When Al substituting for Cd in SnCd₄SiO₈ (F4̄3m) (25% Al) is calculated with GGA-PBE (remark: doubtful), the theoretical width of the largest electronic gap close to E_F is 0.717 eV.

We ran r²SCAN on B substituting for Si (site 3 of 5) in SnSi₅Ge₆ (P3m1) (1 in 15) (remark: doubtful: it includes the strain energy of another functional's geometry) and found that its substitutional energy is 0.71 eV.

When BN (Fmm2) is calculated with LDA, the enthalpy of formation is -1.54 eV/atom. In experiments on BN (phase not stated), the formation enthalpy is -254.4 kJ/mol (298 K).

When the neutral Mo vacancy in MoNbS₄ (P6̄m2) (24-atom cell, from the pure elements) is calculated with LDA (remark: doubtful: it includes the strain energy of another functional's geometry), the formation energy E_f is 6.94 eV.

When the (001) surface of α-MoSi2 (I4/mmm) (7.9 Å film) is calculated with GGA-PBE, the specific surface energy is 2.28 J m-2.

We ran PET-OMAD-S (machine-learned potential) on Si₄Ge₃C (P4̄3m) and found that its energy relative to the composition-weighted average of SiC and SiGe in their F4̄3m forms is 223.2 meV atom⁻¹.

We ran WC on a Fe(111) slab (Fm3̄m) (7.9 Å film) (remark: doubtful) and found that its work function is 5.26 eV. In the lab, Fe (Im-3m) shows a work function of 4.81 eV ((111) face).

When Bi substituting for Te (6-fold site) in Sn2GeSeTe2 (P3m1) (1 in 8) is calculated with r²SCAN, the lattice constant a is 4.263 Å, the cell parameter along the c axis is 11.28 Å, the mean dopant–neighbour distance over the 6 closest atoms is 3.158 Å and the change in cell volume per atom is -0.607 %.

We ran r²SCAN on an AlIn₂As₂Sb(100) slab (Imm2) (6.4 Å film) and found that its conduction band minimum below the vacuum level is 4.56 eV.

When a KCNS(010) slab (Pbcm) (9.9 Å film) is calculated with r2SCAN+rVV10, the theoretical energy gap is 4.68 eV.

When a bcc Nb(110) slab (9.4 Å film) is calculated with GGA-PBE, the specific surface energy is 2.07 J m-2. As measured, Nb (Im-3m) has a mean surface energy of 2.1 J/m² (high temperature, printed temperature unit doubtful).

We ran GGA-PBEsol on an InSb(100) slab (Imm2) (11.2 Å film) and found that its specific surface energy is 0.44 J m-2.

We ran MACE-MPA-0+D3(BJ) (machine-learned potential) on In₃As₂P (Cmc2₁) and found that its Voigt–Reuss–Hill shear modulus is 24.85 GPa, its Hill-averaged Young's modulus is 65.85 GPa, its Poisson's ratio (Hill) is 0.325, its calculated Vickers hardness (empirical relation) is 3.752 GPa, its longitudinal sound velocity v_l (polycrystalline) is 4.270 km/s and its shear sound speed (polycrystalline) is 2.174 km/s.

We ran vdW-DF-cx on SnGeO4 (I41md) and found that its theoretical energy gap is 1.14 eV.

We ran PET-OMat-S+D3(BJ) (machine-learned potential) on a Zn₃MgO₄(112̄0) slab (P3m1) (4.9 Å film) and found that its specific surface energy is 1.35 J m-2.

We ran GGA-PBEsol on Ge substituting for Sb in zinc-blende GaSb (F4̄3m) (1 in 16) and found that its lattice constant a is 6.082 Å, its mean dopant–neighbour distance over the 4 closest atoms is 2.452 Å and its change in cell volume per atom is -1.592 %.

When Ge₂COS (Cc) is calculated with LDA (remark: doubtful: it includes the strain energy of another functional's geometry), the enthalpy of formation is -0.25 eV/atom.

We ran GGA-PBEsol on the neutral Ni vacancy in Ti₂Ni (Fm3̄m) (24-atom cell, Ni-rich) and found that its formation energy E_f is 1.88 eV.

When Co substituting for Ni (site 1 of 2) in Ni2GeSi (P21/m) (6.25% Co) is calculated with GGA-PBEsol, the lattice constant a is 5.230 Å, the length of lattice vector b is 3.345 Å, the cell parameter along the c axis is 5.688 Å, the mean dopant–neighbour distance over the 10 closest atoms is 2.503 Å and the change in cell volume per atom is -0.215 %.

When NiPS₄ (C2/m) is calculated with rVV10, the D(E) averaged from about 0.4 eV below to about 0.4 eV above E_F is 0.387 states/eV per atom, the near-E_F spin polarization is 38.46 % and the largest local magnetic moment (spin contribution) is 0.579 Bohr magnetons.

When a neutral P-on-Ti antisite defect in Zn₃AgTiP₄ (P4̄3m) (36-atom cell, from the pure elements) is calculated with GGA-PBE, the formation energy E_f is 1.03 eV.

We ran GGA-PBEsol on a Ru₃Cu(111) slab (Pm3̄m) (8.6 Å film) and found that its D(E) averaged from about 0.2 eV below to about 0.2 eV above E_F is 1.625 states/eV per atom, its near-E_F spin polarization is 7.94 % and its largest local magnetic moment (spin contribution) is 0.375 Bohr magnetons.

We ran LDA on Nb substituting for Sn in PtSnS₂Se₂ (P3m1) (1 in 4) (remark: doubtful: the moment doesn't fit the electron count, so bands are partly filled on this k-mesh) and found that its theoretical energy gap between occupied and unoccupied states is 0.000 eV.

We ran PET-MAD-S 1.6 (machine-learned potential) on a SrBa₄(100) slab (I4/m) (5.4 Å film) and found that its specific surface energy is 0.34 J m-2.